tetragonal MnGa (space group I-4m2) by GGA-PBEsol (remark: not the ground state) → density 7.444 g/cm³, mean distance to the nearest neighbour 2.456 Å, lattice constant a 3.530 Å, lattice constant c 17.85 Å, mean distance from the Mn site to its 9 nearest neighbours 2.593 Å
tetragonal BeZnSi2As4 (space group I-42m) by PBEsol+D3 → hole mass (harmonic mean over directions) 0.189 m_e
cubic Laves phase HoAl2 by r²SCAN (remark: not the ground state) → net magnetic moment 1.44 μB/atom; vs measured: net moment = 3.05 μB/atom (at 2 K, on a single crystal)
tetragonal TiGe2 (space group I4/mmm) by HSE → formation energy -0.23 eV/atom